First-principles data

cubic Ba2TiPoO6 (No. 225) | r²SCAN | volume 14.8 Å³/atom
Sc6MgTe2 (P-62m) | r²SCAN | volume 23.4 Å³/atom
TiWB3 (Cmcm) | r²SCAN | volume 9.2 Å³/atom
hexagonal Y3Sc2Ge3 (No. 193) | r²SCAN | volume 23.0 Å³/atom
orthorhombic La2Ru2Al (No. 71) | r²SCAN | volume 21.9 Å³/atom
orthorhombic CsCe2Se5 (No. 63) | r2SCAN+rVV10 | volume 31.9 Å³/atom
tetragonal Zr2CuZn (No. 123) | r²SCAN | volume 17.8 Å³/atom
Rh2B (Pnma) | r²SCAN | volume 11.5 Å³/atom
monoclinic C6H4Cl3CsN2O3 (No. 11) | r2SCAN+rVV10 | volume 13.8 Å³/atom [experiment: volume 14.36 Å³/atom (200 K, diffraction)]
monoclinic TaS4I (No. 15) | r2SCAN+rVV10 | volume 25.7 Å³/atom
monoclinic Ag6Cl5F (No. 12) | r²SCAN | volume 20.1 Å³/atom
CaMn4O8 (C2/m) | r2SCAN+U | volume 13.1 Å³/atom